Computed values

1. cadmium(II) oxide (space group P4/nmm): PBE+D3(BJ) (remark: doubtful) density of states within about 0.2 eV of the Fermi energy 0.126 states/eV per atom
2. HfRe2 (space group P63/mmc): PBE density 17.65 g/cm^3, avg. NN distance rNN 2.740 angstrom, unit cell dimension a 5.268 angstrom, unit-cell parameter c 8.629 angstrom, avg. NN distance at the Hf site (16 neighbors) 3.122 angstrom [lab value: a = 5.239, c = 8.584 Å]
3. ordered Cd0.5Zn0.5Se (space group R3m): PET-MAD-S 1.6 (machine-learned potential) (remark: without LO-TO splitting) highest optical phonon frequency at Γ 209 cm^-1
4. CaLuMn2O6 (space group Pmc21): PBE+U unit cell dimension a 7.536 angstrom, cell length b 5.279 angstrom, unit-cell parameter c 5.534 angstrom
5. PtCoNiAl (space group P4mm): r²SCAN (remark: doubtful: it includes the strain energy of another functional's geometry) formation energy from the elements -0.32 eV per atom
6. SnZrS4 (space group P-3m1): LDA average volume per atom 21.2 Å³/atom
7. RuGa3 (space group P42/mnm): vdW-DF-cx average electron effective mass 0.65 mₑ
8. ordered AlAs0.5Sb0.5 (space group R3m), +3% uniaxial strain along [11-20], other dimensions held: PBE0 calculated VBM–CBM gap 1.49 eV